{"formula": "La2PdZnAs2O2", "sg": "P-4m2, No. 115", "case": "under biaxial strain of +1.6% in the (110) plane", "xc": "DFT (LDA)", "calculated band gap [eV]": 0.00}
{"formula": "CrCoPt2", "sg": "P4/mmm", "xc": "MS-PBEl", "formation energy [eV/atom]": -0.26}
{"formula": "BaAgGa", "sg": "P4/nmm, No. 129", "xc": "DFT (r2SCAN)", "volume [Å³/atom]": 28.8}
{"formula": "Pt2NiCuAl2", "sg": "R3m, No. 160", "xc": "hybrid DFT (HSE06)", "formation energy [eV/atom]": -0.45}
{"formula": "TiPt2Ag", "sg": "I4/mmm, No. 139", "xc": "BEEF-vdW", "density of states within about 0.2 eV of the Fermi level [states/eV per atom]": 0.469, "mean Fermi velocity [10⁵ m/s]": 4.504, "Drude plasma energy (mean over directions) [eV]": 4.353, "Drude plasma energy (in the basal plane) [eV]": 3.797, "Drude plasma energy (along c) [eV]": 5.292, "resistivity times mean free path, ρλ (mean over directions) [10⁻¹⁶ Ω m²]": 13.29}
{"formula": "FeAlO4", "sg": "P21/c", "xc": "DFT (r2SCAN)", "remark": "not the ground state", "shear modulus (Hill average) [GPa]": 129.7, "Young's modulus (Hill average) [GPa]": 327.3, "largest spin moment on one atom [μB]": 2.220, "Poisson's ratio (Hill average)": 0.262, "longitudinal speed of sound in a polycrystal [km/s]": 9.398, "transverse speed of sound in a polycrystal [km/s]": 5.335}
{"formula": "GaS (gallium(II) sulfide)", "sg": "Pnnm, No. 58", "case": "under uniaxial strain of +1% in the [100] direction", "xc": "DFT (PBEsol)", "static dielectric constant": 11.2, "measured": "unstrained GaS (P63/mmc): static permittivity 8.63 (average over crystal directions)"}
{"formula": "Cd2Zn4SOTe4", "sg": "C2", "xc": "evGW0@r2SCAN", "calculated band gap [eV]": 1.09}